Calculated properties

When LaInTe2 (space group R3m) is calculated with PET-OMat-S (machine-learned potential), the highest zone-centre vibration of the computed cell is 127.9 cm⁻¹. We ran PET-OMAD-S (machine-learned potential) on BaPtInSn2 (space group Imm2) (+1.6% biaxial strain in the (001) plane) (remark: without LO-TO splitting) and found that its highest zone-center phonon frequency is 171 cm-1. When CoRuF6 (space group R-3) (under 3 GPa pressure) is calculated with DFT-r2SCAN (remark: doubtful: the run may have ended in a false, metastable or unconverged electronic or spin state), the density of states within about 0.2 eV of the Fermi level is 0.555 states/eV per atom and the spin polarisation near the Fermi level is -100 %. When Zr3SiSe (space group Cmcm) is calculated with DFT-HSE06, the density of states within about 0.2 eV of the Fermi level is 0.298 states/eV per atom. When rock-salt InSe (space group Fm-3m) (+3% uniaxial strain along [001], other dimensions held) is calculated with PET-OMAD-S (machine-learned potential) (remark: without LO-TO splitting), the highest zone-center phonon frequency is 103 cm-1. In the lab, unstrained InSe (gamma (layered), R3m) shows a highest zone-centre phonon of 227 cm⁻¹ (Raman). When NbWS4 (space group Amm2) is calculated with BEEF-vdW, the density of states within about 0.2 eV of the Fermi level is 0.478 states/eV per atom. We ran DFT-PBEsol on La2Zn2PSbO2 (space group P4mm) (+1.5% uniaxial strain along [100]) and found that its volume is 19.1 Å³/atom. We ran DFT-HSE06 on Na2ZnSnSeS3 (space group Cm) and found that its calculated band gap is 2.10 eV. When CdZrN2 (space group R-3m) is calculated with DFT (LDA) (remark: without LO-TO splitting), the highest zone-center phonon frequency is 598 cm-1. We ran SCAN on ZrTiNi (space group P4/nmm) (in the ZrTiPd lattice) and found that its density of states within about 0.2 eV of the Fermi level is 1.101 states/eV per atom. When MoW2N6 (space group C222) is calculated with RS-DDH+SOC, the calculated band gap is 1.23 eV. We ran DFT-r2SCAN on Au7Rh (space group Fm-3m) and found that its phonon-limited resistivity at 300 K is 15.7 μΩ cm.